Zr₃GeO₈ in No. 215 / DFT (LDA) / average volume per atom 10.5 Å³/atom; vs experimental value: Zr3GeO8 (I-42m): volume 10.91 Å³/atom (diffraction)
Lu₂C₃N₆ in No. 167, +0.8% [11̄00] uniaxial strain / PET-OMAD-S (machine-learned potential) / average volume per atom 14.9 Å³/atom; vs experimental value: unstrained Lu2C3N6 (R-3c): volume 15.13 Å³/atom (293 K, diffraction)
Zr6Ag3Al2In in Cmmm / HSE03 / average volume per atom 19.9 Å³/atom
Ta₄Nb₄NiPd₃ in No. 107 / MACE-MPA-0 (machine-learned potential) / average volume per atom 16.7 Å³/atom